DFT results

According to CAM-B3LYP, CHgN2 [P21/c] (+3% biaxial strain in the (010) plane, other dimensions held) has a theoretical direct band gap of 6.470 eV.

Experimentally, unstrained LiNbO3 (R3c) has a smallest direct gap of 3.8 eV (single crystal, optical absorption). At the r²SCAN level, ferroelectric LiNbO3 [R3c] (+1% biaxial strain in the (0001) plane) shows a theoretical direct band gap of 4.049 eV.

According to GGA-PBEsol, Cl2LiRb [P4/nmm] (+0.8% uniaxial strain along [001]) has a theoretical direct band gap of 5.125 eV.

At the r²SCAN level, AgGaSe4Zn2 [I-42m] (-1.2% uniaxial strain along [110]) shows a theoretical direct band gap of 1.296 eV.

According to GGA-PBEsol, CdCl6Cs2Sr [Fm-3m] (-1.6% biaxial strain in the (110) plane) has a theoretical direct band gap of 4.275 eV.

At the DSH level, LiAgPb2I6 [R3] (at 6 GPa) shows a theoretical direct band gap of 3.600 eV.

At the evGW0@PBEsol level, Cd2Mg3S3Se2 [Imm2] shows a theoretical direct band gap of 3.072 eV.

According to HSE, CaNb2O6 [C2/m] (-1% biaxial strain in the (001) plane) has a theoretical direct band gap of 5.408 eV, an energy difference ΔE with respect to the unstrained lattice of 1.967 meV per atom and a mean in-plane normal stress in the tension-positive convention of -2.286 GPa.

Measurements on O4SrY2 (Pnma) find a band gap of 6.1 eV (vacuum-ultraviolet reflectance). According to LDA, O4SrY2 [Fd-3m] has a theoretical direct band gap of 3.892 eV.

At the HSE06+D3(BJ) level, AsN [C2/m] shows a theoretical direct band gap of 2.886 eV.

At the HISS level, Al5As2Sb3 [R3m] shows a theoretical direct band gap of 1.483 eV and a directionally averaged hole effective mass (harmonic mean) of 0.245 mₑ.

At the r²SCANh level, BaCl6Ni [R-3m] shows a theoretical direct band gap of 0.913 eV.

At the GW (G0W0 from HSE06) level, KORb5STe [P4mm] shows a theoretical direct band gap of 2.200 eV.

At the HSE level, Br3I2NaTl4 [C2/m] shows a theoretical direct band gap of 3.429 eV, a G_H of 5.71 GPa, a Hill Young's modulus E_H of 14.89 GPa, a ν_VRH of 0.304, a longitudinal sound speed in the polycrystalline material of 1.900 km/s and a polycrystalline transverse sound velocity of 1.009 km/s.

Experiment gives unstrained MoSe2 (P63/mmc) a smallest direct gap of 1.57 eV (300 K, A exciton transition energy, exciton binding not added). According to DD-RSH-CAM, 3R-MoSe2 [R3m] (-1.2% biaxial strain in the (0001) plane) has a theoretical direct band gap of 2.027 eV.

According to DSH, C5H3ClN2O2 [P1] has a theoretical direct band gap of 5.514 eV.